Calculated properties

Within PBEsol, FrInO2 (I-42d) (-2% uniaxial strain along [100]) is found to have a ΔE vs. the undeformed cell of 1.644 meV atom⁻¹ and a σ_uniaxial (tensile > 0) of -1.161 GPa. Within PBEsol+DMFT, SnCrO₂ (P6₃/mmc) (-0.75% biaxial strain in the (11-20) plane) is found to have a largest long-lived d-shell local moment in the paramagnetic state of 2.937 μB and a max. d-shell μ_inst of 3.074 μB. ordered PtI₀.₅Br₁.₅ (P1) was studied in r²SCAN, where its electron effective mass m* equals 1.23 m_e. TiW₂Ta₃ (P4/mmm) was studied in PET-OMat-S (machine-learned potential), where its formation energy per atom equals -0.03 eV per atom. B2 PdMn (Pm3̄m) (-2% biaxial strain in the (110) plane) was studied in PBEsol (remark: not the ground state; without LO-TO splitting), where its ω_max(Γ) equals 238 cm^-1. Within PBEsol, ordered Ta₀.₂₅Nb₀.₇₅VAl (Pmm2) (-0.5% biaxial strain in the (001) plane) is found to have an average volume per atom of 15.1 Å^3/atom. Within PBEsol, Ni₂PdHfGe₂ (P4mm) is found to have a lowest zone-centre optic mode frequency (negative when imaginary) of 65.74 cm^-1, an ab-plane electron-phonon resistivity at 300 K of 65.99 micro-ohm cm, a c-axis resistivity due to electron-phonon scattering at 300 K of 104.9 micro-ohm cm, an electron-phonon mass enhancement parameter λ of 0.794 and an electronic mean free path at T = 300 K of 1.852 nm. Within rev-vdW-DF2, NiFeAs (P6̄2m) (remark: not the ground state) is found to have a computed band gap Eg of 0.00 eV. Within LDA, CsGeF₃ (R3c) (remark: doubtful: it includes the strain energy of another functional's geometry) is found to have a formation energy per atom of -2.63 eV per atom. Within r²SCAN, In₃Na₃Se₄S₂ (C2/m) is found to have an average volume per atom of 23.2 Å^3/atom. beryllium oxide (BeO) (P4₂/mnm) was studied in G0W0+BSE, where its k at 193 nm equals 0.000. Within PET-MAD-S 1.6 (machine-learned potential), SnCdK₂S₄ (I4̄2m) (+1.5% biaxial strain in the (110) plane) is found to have an average volume per atom of 26.0 Å^3/atom. Cu₄SrP₂ (R3̄m) was studied in PET-OMat-S (machine-learned potential), where its average volume per atom equals 15.8 Å^3/atom. CsCl-type cobalt monosilicide (-2.25% biaxial strain in the (001) plane) was studied in HSE06, where its computed band gap Eg equals 0.00 eV. PtRu₃Y₂ (R3̄m) was studied in HSE06, where its formation energy per atom equals -0.61 eV per atom. SnCdPb₄Te₆ (P3̄m1) was studied in r²SCAN, where its hole conductivity effective mass (directional harmonic mean) equals 0.167 m_e. Within HSE06, Mg3CdSe4 (P-4m2) is found to have a lowest zone-centre optic mode frequency (negative when imaginary) of 48.85 cm^-1. AlIn₂Hf₃ (P4/mmm) was studied in r2SCAN+SOC, where its computed band gap Eg equals 0.00 eV. LuYCsF₇ (Amm2) was studied in PBEsol (remark: doubtful), where its hole conductivity effective mass (directional harmonic mean) equals 5.833 m_e. Within r²SCAN, In₂Sc₃YN₆ (P3m1) (+4.5% biaxial strain in the (10-10) plane, other dimensions held) is found to have a ΔE vs. the undeformed cell of 66.59 meV atom⁻¹ and an avg. in-plane stress (+ = tension) of 17.31 GPa. Within HSE06, Zn₂MgSrHF₇ (Amm2) is found to have an average volume per atom of 13.0 Å^3/atom. Measurements on C2HgN2 (I-42d) at ambient pressure find a volume of 20.64 Å³/atom (diffraction). Within HSE06+D3(BJ), C₂HgN₂ (I4̄2d) (at 2 GPa) is found to have an average volume per atom of 17.9 Å^3/atom. ordered Cd₀.₁₂₅Zn₀.₈₇₅Se₀.₂₅Te₀.₇₅ (Pmm2) (+0.8% biaxial strain in the (010) plane) was studied in HSE06, where its computed band gap Eg equals 1.86 eV. Mg2Cd2HgSeTe4 (Cm) was studied in PBEsol, where its formation energy per atom equals -0.54 eV per atom.